Simulation summary

* monoclinic HgMnSSe in No. 8, +1.5% biaxial strain in the (001) plane: DFT-LDA net magnetic moment μ 0.00 μB/atom
* CoCu2Al in Cmmm: GGA-PBE net magnetic moment μ 0.36 μB/atom
* B20 MnSi in P213, +2% uniaxial strain along [110]: GGA-PBEsol net magnetic moment μ 0.49 μB/atom; vs experiment: unstrained MnSi (cubic B20, P213): saturation moment per atom 0.2 μB (single crystal, SQUID magnetometry)
* rhombohedral Co-Ag compound CoAg in No. 166: DFT-LDA net magnetic moment μ 0.81 μB/atom
* tetragonal Na-Mn-Bi compound NaMnBi in No. 129, -1.5% biaxial strain in the (110) plane: GGA-PBE net magnetic moment μ 0.00 μB/atom
* half-Heusler AuMnSb: GGA-PBEsol (remark: not the ground state) net magnetic moment μ 1.55 μB/atom
* orthorhombic Ti-Pt-Ni compound Ti₃Pt₃Ni₂ in No. 72: GGA-PBE net magnetic moment μ 0.00 μB/atom
* NiAs-type CrTe, +1.8% shear strain between [1-100] and [0001]: LDA (VWN) net magnetic moment μ 1.86 μB/atom; vs experiment: unstrained CrTe (P63/mmc): saturation moment per atom 1.2 μB